{"compound": "Cd3Hg2ZnTe6", "space_group": "Cm", "method": "r2SCAN", "mean electron effective mass [m_e]": 0.05}
{"compound": "trigonal PoAsBr", "space_group": "P3m1", "method": "r²SCAN+D3(BJ)", "volume [Å³/atom]": 29.1}
{"compound": "tetragonal Ag₂CuNTe₄", "space_group": "I4̄", "method": "PET-MAD-S 1.6 (machine-learned potential)", "remark": "doubtful: it relaxed to a cell whose proportions differ from the given one's by over 8%; without LO-TO splitting", "highest zone-center phonon frequency [cm-1]": 394}
{"compound": "hexagonal CaCo₃CuB", "space_group": "P6/mmm", "system": "under biaxial strain of +1.5% in the (0001) plane", "method": "LDA", "net magnetic moment [μB/atom]": 0.39}
{"compound": "orthorhombic FePd₆Ni₂", "space_group": "Fmmm", "system": "under biaxial strain of +2.4% in the (001) plane", "method": "PBEsol", "longest distance from Pd to its first shell of neighbours [Å]": 2.858, "strain normal to the (001) plane [%]": -2.929}
{"compound": "tetragonal NaMg₂AlSe₄", "space_group": "I4̄2m", "method": "PET-OMat-S (machine-learned potential)", "elastic constant C44 [GPa]": 20.99, "Poisson's ratio (Hill average)": 0.347, "longitudinal speed of sound in a polycrystal [km/s]": 4.243, "transverse speed of sound in a polycrystal [km/s]": 2.051, "elastic Debye temperature [K]": 228.3}
{"compound": "tetragonal ZnHgSe₂", "space_group": "P4̄m2", "method": "PET-OMat-S (machine-learned potential)", "volume [Å³/atom]": 27.0}
{"compound": "rhombohedral Cu₂TeI₆", "space_group": "R3̄", "method": "mBJ", "remark": "doubtful", "hole mass (harmonic mean over directions) [m_e]": 1.149}
{"compound": "triclinic C₃H₅N₉", "space_group": "P1̄", "method": "GW (G0W0 from HSE06)", "theoretical smallest direct gap [eV]": 6.932}
{"compound": "Pb2SnZnS4", "space_group": "Pm", "system": "at 2 GPa", "method": "r²SCANh", "theoretical smallest direct gap [eV]": 2.203}
{"compound": "CsLaPbF6", "space_group": "P321", "system": "P3 order with 40% unlike pairs", "method": "PBEsol", "mean electron effective mass [m_e]": 0.79}
{"compound": "CsAgZnSe2", "space_group": "Cmme", "system": "on the lattice of CsAuZnSe2", "method": "r²SCAN+D4", "mean electron effective mass [m_e]": 0.29}
{"compound": "monoclinic Zr₂PdNiSi₄", "space_group": "Pm", "method": "r2SCAN", "formation energy [eV/atom]": -0.43}
{"compound": "orthorhombic Fe₅Hg", "space_group": "Cmmm", "method": "r2SCAN", "net magnetic moment [μB/atom]": 2.24}
{"compound": "tetragonal Sc₂OS₂", "space_group": "P4/nmm", "method": "r²SCAN+D3(BJ)", "elastic constant C33 [GPa]": 161.4, "elastic constant C44 [GPa]": 10.86, "Poisson's ratio (Hill average)": 0.343}
{"compound": "K2TaAlO6", "space_group": "I4/mmm", "method": "PBEsol", "volume [Å³/atom]": 11.9}
{"compound": "MnCo3Al2Ga2", "space_group": "P4/mmm", "system": "P4/mmm order with 8% unlike pairs", "method": "PBEsol", "lattice constant a [Å]": 2.807, "lattice constant c [Å]": 23.68, "density [g/cm³]": 7.566, "mean distance to the nearest neighbour [Å]": 2.461}
{"compound": "Sn2PtS6", "space_group": "C2/m", "system": "-1% biaxial strain in the (001) plane", "method": "PET-OMat-S+D3(BJ) (machine-learned potential)", "volume [Å³/atom]": 20.5}
{"compound": "MoPd", "space_group": "Pmma", "system": "+4.5% biaxial strain in the (100) plane", "method": "HSE06", "theoretical band gap [eV]": 0.00}
{"compound": "monoclinic SnGe₃O₈", "space_group": "C2/m", "method": "PBEsol", "volume [Å³/atom]": 10.1}
{"compound": "monoclinic Ag₂HgSnSTe₃", "space_group": "Cm", "system": "under biaxial strain of -1.6% in the (010) plane", "method": "OFR2", "theoretical band gap [eV]": 0.15}
{"compound": "rhombohedral Zr₃CO", "space_group": "R3̄", "method": "SevenNet-0 (machine-learned potential)", "formation energy [eV/atom]": -1.39}
{"compound": "monoclinic Sr₄CaSnS₆", "space_group": "C2/m", "method": "LDA", "theoretical smallest direct gap [eV]": 2.050}
{"compound": "cubic samarium nickelate (SmNiO₃)", "space_group": "Pm3̄m", "method": "PBEsol", "density of states within about 0.2 eV of the Fermi level [states/eV per atom]": 1.386, "spin polarisation near the Fermi level [%]": 87.04, "largest spin moment on one atom [μB]": 5.100}
{"compound": "SiGe7", "space_group": "P-4m2", "system": "+1.5% uniaxial strain along [001]", "method": "MACE-MPA-0 (machine-learned potential)", "energy relative to the unstrained cell [meV/atom]": 1.313, "uniaxial stress, positive in tension [GPa]": 1.251}
{"compound": "monoclinic Na₂LaYSe₄", "space_group": "P2/m", "method": "r2SCAN", "remark": "doubtful", "mean electron effective mass [m_e]": 0.55}
{"compound": "trigonal ZrP₂O₆H₂", "space_group": "P3̄m1", "system": "under biaxial strain of +1.6% in the (0001) plane", "method": "HSE06+D3", "lattice constant a [Å]": 5.531, "density [g/cm³]": 2.926, "mean distance to the nearest neighbour [Å]": 1.524, "shortest distance from P to its first shell of neighbours [Å]": 1.391, "longest distance from P to its first shell of neighbours [Å]": 1.519, "strain normal to the (0001) plane [%]": -2.481, "expt.": "unstrained ZrP2O6H2 (P-3m1): a = 5.418, c = 5.579 Å (diffraction)"}
{"compound": "triclinic C₁₀H₄Cl₅NO₂S", "space_group": "P1̄", "method": "rVV10", "lowest optical phonon at the zone centre (negative if imaginary) [cm⁻¹]": 35.20}
{"compound": "anticotunnite lithium oxide", "system": "at 4 gigapascals", "method": "PBEsol", "hole mass (harmonic mean over directions) [m_e]": 1.487}
{"compound": "trigonal InGaB₂N₄", "space_group": "P3m1", "method": "TASK", "onset of strong absorption (10 per μm) [eV]": 3.775, "reflectance at 589 nm [%]": 16.24, "refractive index at 589 nm": 2.342, "extinction coefficient at 589 nm": 0.123, "refractive index at 193 nm": 2.555, "extinction coefficient at 193 nm": 0.588}
{"compound": "trigonal BaIrSiO₆", "space_group": "P312", "method": "SevenNet-l3i5 (machine-learned potential)", "bulk modulus [GPa]": 102}
{"compound": "trigonal CsWSO₆", "space_group": "P312", "method": "WC", "remark": "doubtful: it includes the strain energy of another functional's geometry", "formation energy [eV/atom]": -1.56}